* orthorhombic Cd2ZnTe3 (Imm2), (100) facet, thickness t = 4.5 Å: HSE06@PBE calculated smallest direct gap 2.809 eV
* rhombohedral GeIn2Te4 (R3m), free-standing 2D crystal, number of layers: 2: LDA (remark: doubtful) work function 5.32 eV
* w-BN (P63mc), O substituting for N, 1 in 18: r2SCAN+D3(BJ) (remark: doubtful: it includes the strain energy of another functional's geometry) substitution energy 3.51 eV
* trigonal Mg8S7Se (P3m1), V_Mg^0 defect (site 4 of 8), periodic cell with 48 atoms: GGA-PBE net spin moment of the cell 1.974 μB, largest spin moment on one atom 0.271 μB
* tetragonal TiSnSi2S8 (P-42m): LDA (remark: doubtful: it includes the strain energy of another functional's geometry) energy of mixing from SnSiS4 and TiSiS4 in the P-4m2 structure 7.839 meV/atom
* NaYO2 (R-3m): GGA-PBE volume 14.1 Å³/atom; vs expt.: NaYO2 (C2/c): volume = 13.62 Å³/atom (diffraction)
* WMoTe4, free-standing 2D crystal: r²SCAN density of states within about 0.4 eV of the Fermi level 0.197 states/eV per atom
* orthorhombic ZnSn2O5 (Cmcm): MACE-MPA-0+D3(BJ) (machine-learned potential) energy of formation -1.76 eV/atom
* orthorhombic SiGe (Ama2), (010) facet, d_slab = 11.1 Å, hydrogen termination: GGA-PBEsol electron affinity 3.75 eV
* orthorhombic VCrAs2 (Pmc2_1): r²SCAN density of states within about 0.4 eV of the Fermi level 0.746 states/eV per atom
* rhombohedral dibismuth tritelluride (R-3m), free-standing 2D crystal, number of layers: 3: r2SCAN+D3(BJ) electron affinity 4.39 eV; vs expt.: Bi2Te3 (R-3m): electron affinity = 5.2 eV
* trigonal lithium metaniobate, (11-20) facet, thickness t = 7.8 Å: HSE06@PBE ionization energy 8.33 eV
* tantalum disulphide, free-standing 2D crystal, biaxially strained in-plane by +4%: HSE calculated gap between filled and empty levels 0.000 eV
* stishovite (SiO2) (P42/mnm), (001) surface, 5.4 Å film: GGA-PBEsol ionization energy 7.97 eV; vs expt.: SiO2 (amorphous): ionisation energy = 9.4 eV
* hexagonal molybdenum mononitride (P6_3/mmc), (11-20) facet, thickness t = 4.2 Å: r²SCAN surface energy 2.56 J/m2
* trigonal MgZnO2 (P3m1): r²SCAN lattice constant a 3.261 Å, lattice constant c 5.135 Å, density 4.272 g/cm³, mean distance to the nearest neighbour 1.972 Å, shortest distance between two atoms 1.962 Å
* monoclinic Sn4Se3S5 (Cm), free-standing 2D crystal, number of layers: 2: PBE+D3(BJ) (remark: doubtful) electron affinity 5.35 eV
* W3GeSi5 (C2), (001) surface, 13.3 Å film: GGA-PBEsol work function 4.39 eV
* monoclinic Pb4CdSTe4 (Cm), Te_Pb^0 defect (site 2 of 4), vs. pure elements, 30 atoms/cell: LDA defect formation energy 1.69 eV
* orthorhombic Ni3Fe (Pmmn), (100) facet, thickness t = 8.0 Å: GGA-PBE (remark: doubtful: it includes the strain energy of another functional's geometry) surface energy 2.35 J/m2
* IrNiSi2 (Pmn21), (100) surface, 3.5 Å film: LDA (remark: doubtful: it includes the strain energy of another functional's geometry) surface energy 2.07 J/m2
* tetragonal BaSrBiCl (P4/mmm), (110) facet, thickness t = 6.6 Å: HSE calculated smallest direct gap 1.256 eV
* cubic Ta3SiC4 (P-43m), V_Si^0 defect, vs. pure elements, 32 atoms/cell: GGA-PBEsol defect formation energy 2.27 eV
* Sr2TiSnO6 (I4/m), (100) surface, 8.5 Å film: SevenNet-l3i5 (machine-learned potential) surface energy 0.99 J/m2